Calculated properties

When hexagonal WC [P-6m2] is calculated with r2SCAN, the 11 component of the elastic stiffness tensor in Voigt notation is 737 GPa, the 12 component of the elastic stiffness tensor in Voigt notation is 242 GPa, the 13 component of the elastic stiffness tensor in Voigt notation is 175 GPa, the 33 component of the elastic stiffness tensor in Voigt notation is 998 GPa and the 44 component of the elastic stiffness tensor in Voigt notation is 315 GPa. When it is measured, the C11 is 720 GPa (single crystal, ultrasonic pulse-echo), the C12 is 254 GPa (single crystal), the C13 is 267 GPa (single crystal), the C33 is 972 GPa (single crystal) and the C44 is 328 GPa (single crystal, ultrasonic pulse-echo).